[PBE+D3(BJ)] TaWMo2S8 [Pmm2, No. 25], -0.8% strain applied along the [001] axis: longest S bond length in the first coordination shell = 2.435 Å, mean transverse normal strain = 0.132 %
[DFT-PBEsol] VTa2NbO8 [Cmm2, No. 35], +2% (001) biaxial strain: density of states within about 0.4 eV of the Fermi energy = 0.381 states/eV per atom, spin polarisation in the vicinity of the Fermi level = 28.67 %, highest spin moment of any atom = 1.946 μB, mean in-plane stress (negative in compression) = 7.028 GPa
[DFT-r2SCAN] SnGePbSiO8 [Imm2]: CBM effective mass = 0.21 m_e
[r2SCAN+rVV10] PbZnF4 [Cmc21, No. 36]: mean atomic volume = 13.6 Å³ per atom
[DFT-r2SCAN] WZrN2 [Pmma, No. 51]: ρ_calc = 11.32 g/cm^3, mean nearest-neighbour (NN) spacing = 2.220 Å, length of lattice vector a = 5.865 Å, b = 2.968 Å, c-axis length = 5.110 Å, average distance from the Zr site to its 6 nearest neighbors = 2.292 Å
[GFN1-xTB (tight binding)] TiO2 (titania) [P3121, No. 152]: mean atomic volume = 17.0 Å³ per atom; vs experiment: TiO2 (P42/mnm): volume = 10.39 Å³/atom (300 K, diffraction)
[HSEsol] Sr2NbRuO6 [P4/mbm, No. 127]: net magnetic moment μ = 0.11 μ_B/atom
[DFT-PBE] KScTi2O6 [Amm2, No. 38]: length of lattice vector a = 7.686 Å, b = 5.498 Å, c-axis length = 5.828 Å, ρ_calc = 3.719 g/cm^3, mean nearest-neighbour (NN) spacing = 1.968 Å
[SCAN] Li2PdGa [F-43m]: mean atomic volume = 13.6 Å³ per atom
[DFT-PBE] HfZrGeSiO8 [I-4], +0.8% biaxial strain in the (001) plane: elastic strain energy = 1.858 meV atom⁻¹, mean in-plane stress (negative in compression) = 3.537 GPa
[DFT-PBEsol] Sr2SnZrO6 [Pmm2, No. 25]: CBM effective mass = 0.32 m_e
[SevenNet-l3i5 (machine-learned potential)] GeSi3O8 [C2, No. 5], -1% (001) biaxial strain: mean atomic volume = 15.1 Å³ per atom
[rSCAN] Ge3Sn3N8 [R-3m, No. 166], +2% equibiaxial strain in (11-20), other strain components zero: mh* (harmonic average over directions) = 0.727 m_e
[optB88-vdW] InAl3N4 [Cm, No. 8], uniaxial [010] strain of +3%, laterally clamped: calculated band gap = 2.33 eV
[PET-OMat-S (machine-learned potential)] SnHf5N8 [F-43m, No. 216]: wavenumber of the lowest-lying optical phonon at the Brillouin zone centre (negative if imaginary) = 65.34 cm^-1
[PBE+D3] BaZnPF [P4/nmm]: mh* (harmonic average over directions) = 0.476 m_e
[DFT-PBEsol] LiInO2 (lithium indium oxide) [I41/amd, No. 141], +1.5% (001) biaxial strain: calculated direct band gap = 2.469 eV
[SevenNet-0 (machine-learned potential)] Li2IrReO6 [R3, No. 146], -2% (0001) biaxial strain: mean atomic volume = 10.0 Å³ per atom
[DFT-r2SCAN] WS2 (tungsten disulphide) [Pa-3, No. 205] (remark: doubtful: it includes the strain energy of another functional's geometry): total energy with respect to the R3m structure = 698.8 meV atom⁻¹
[DFT-PBE] In2TeS [Ima2, No. 46], +4.5% [100]/[010] shear strain: mean nearest-neighbour (NN) spacing = 2.826 Å, minimum first-shell distance around Te = 2.838 Å, longest Te bond length in the first coordination shell = 2.843 Å
[DFT-PBEsol] cesium silver antimony chloride double perovskite [Fm-3m, No. 225], -1.5% (001) biaxial strain: mean atomic volume = 29.0 Å³ per atom; vs experiment: unstrained Cs2AgSbCl6 (Fm-3m): volume = 30.32 Å³/atom (213 K, diffraction)
[DFT-PBE] Ca5As3H [P63/mcm, No. 193]: CBM effective mass = 0.94 m_e
[DFT-PBE] wurtzite BP [P63mc]: mean atomic volume = 12.0 Å³ per atom; vs experiment: BP (F-43m): volume = 11.77 Å³/atom (diffraction)
[PET-MAD-S 1.6 (machine-learned potential)] YIn4N5 [I4/m, No. 87], +1.5% (001) biaxial strain: mean atomic volume = 13.3 Å³ per atom
[optB88-vdW] Li2TiO3 (lithium metatitanate) [C2/c, No. 15], -1.6% (001) biaxial strain: CBM effective mass = 1.02 m_e
[DFT-PBE] CaBi2O4 [R3m, No. 160]: length of lattice vector a = 7.055 Å, c-axis length = 17.30 Å, ρ_calc = 6.975 g/cm^3, mean nearest-neighbour (NN) spacing = 2.317 Å, shortest Bi–X distance (X any atom) = 2.249 Å
[DFT (LDA)] Cr4TiVC4 [C2/m, No. 12]: calculated band gap = 0.00 eV
[LAK] Li8HfO6 [R-3, No. 148], at 2.5 gigapascals: mh* (harmonic average over directions) = 1.366 m_e
[DFT-PBEsol] VZrTiN3 [P3m1, No. 156], +4.5% [11-20]/[0001] shear strain: calculated band gap = 0.00 eV
[DFT-PBE] MgCoNi [Amm2, No. 38]: mean atomic volume = 13.2 Å³ per atom
[MACE-MPA-0 (machine-learned potential)] MnAuP [P-62m, No. 189]: enthalpy of formation = 0.06 eV atom⁻¹
[revTPSS] fcc palladium: density of states within about 0.2 eV of the Fermi energy = 2.080 states/eV per atom, avg. Fermi velocity vF = 2.949 10⁵ m/s